La2SnN2Se2 (space group No. 139) was studied in r2SCAN, where its volume equals 20.0 Å³ per atom.
SrCaB4C4 (space group I422) was studied in PET-OMAD-S (machine-learned potential), where its volume equals 11.0 Å³ per atom.
Within PET-OMAD-S+D3(BJ) (machine-learned potential), Li2SnTe3 (space group No. 44) is found to have a volume of 29.7 Å³ per atom.
Within PBEsol, CrRh2Sn (space group No. 225) is found to have a volume of 15.0 Å³ per atom.
La3Ni2N6 (space group No. 139) (at 6 GPa) was studied in PBEsol, where its volume equals 12.5 Å³ per atom.
Within HSE06, TaGeW2Si2 (space group No. 38) (at 10 GPa) is found to have a volume of 14.3 Å³ per atom.
Within r2SCAN-L, Cu3O2 (space group No. 166) is found to have a volume of 12.8 Å³ per atom.
Within MACE-MPA-0 (machine-learned potential), Ba2SrIn3Si3H3 (space group No. 146) is found to have a volume of 22.5 Å³ per atom.
Within HSE06, MnCo3Pd (space group No. 44) (remark: doubtful: the cell isn't fully relaxed) is found to have a volume of 13.4 Å³ per atom.
Within PBEsol, LaAgSbF (space group P4/nmm) (-3% uniaxial strain along [001]) is found to have a volume of 20.3 Å³ per atom.
CdAsP (space group No. 24) was studied in PET-OMat-S (machine-learned potential), where its volume equals 24.8 Å³ per atom.
Li10SiP2S12 (space group P42mc) was studied in MACE-MPA-0 (machine-learned potential), where its volume equals 19.6 Å³ per atom.
ZrFe2Sb (space group No. 194) was studied in r2SCAN (remark: not the ground state), where its volume equals 16.9 Å³ per atom.
Within MACE-MPA-0+D3(BJ) (machine-learned potential), Mg2CuGaSe4 (space group No. 82) (at 2 GPa) is found to have a volume of 23.0 Å³ per atom.
Within r2SCAN, CsRbPdC2 (space group P3m1) is found to have a volume of 28.1 Å³ per atom.
Mo4CrAlN2 (space group No. 187) was studied in r2SCAN-L, where its volume equals 12.6 Å³ per atom.
C8H7NO2 (space group No. 4) (at 0.5 GPa) was studied in rVV10, where its volume equals 9.0 Å³ per atom. In experiments on C8H7NO2 (P21) at ambient pressure, the volume is 9.86 Å³/atom (110 K, diffraction).
CuGeO3 (space group R3c) was studied in PBEsol, where its volume equals 9.6 Å³ per atom. Measurements on CuGeO3 (Pmma) find a volume of 11.95 Å³/atom (diffraction).
Within PBEsol, SnMg2F6 (space group No. 189) (uniaxial strain ε = +0.5% along [0001]) is found to have a volume of 13.6 Å³ per atom.
Ru5Pt4 (space group No. 139) (uniaxial strain ε = +3% along [110]) was studied in rev-vdW-DF2, where its volume equals 14.6 Å³ per atom.
Within rVV10, UCo2Ge2 (space group No. 139) is found to have a volume of 16.2 Å³ per atom. In the lab, it shows a volume of 15.81 Å³/atom (diffraction).
Within HSE06, NaLiZnS2 (space group No. 156) is found to have a volume of 18.4 Å³ per atom.
HfSi (space group No. 216) was studied in LDA, where its volume equals 26.1 Å³ per atom. As measured, HfSi (Pnma) has a volume of 16.97 Å³/atom (diffraction).
Ti3Ta7 (space group No. 12) was studied in PET-MAD-S 1.6 (machine-learned potential), where its volume equals 17.8 Å³ per atom.
Within r2SCAN, LiTiIrSn (space group No. 216) is found to have a volume of 15.5 Å³ per atom.
Within PBEsol, NaSbTe2 (space group No. 38) (P1 chemical order, 50% hetero-pairs) is found to have a volume of 30.7 Å³ per atom.
Within rigid-ion Morse (force field), Ca2GeO4 (space group P21/c) is found to have a volume of 13.3 Å³ per atom. As measured, Ca2GeO4 (Pnma) has a volume of 14.46 Å³/atom (295 K, diffraction).
Within PBEsol, Pt3Ge (space group Imma) is found to have a volume of 15.1 Å³ per atom.
Within rev-vdW-DF2, CO2 (space group Pa-3) is found to have a volume of 14.2 Å³ per atom. Experimentally, CO2 (Pa-3) has a volume of 14.82 Å³/atom (150 K, diffraction).
Within r2SCAN, Ni4B (space group No. 166) is found to have a volume of 10.0 Å³ per atom.
VSSe (space group No. 8) was studied in rev-vdW-DF2, where its volume equals 18.4 Å³ per atom.
CrMn2AlB4 (space group No. 47) was studied in HSE06, where its volume equals 8.1 Å³ per atom.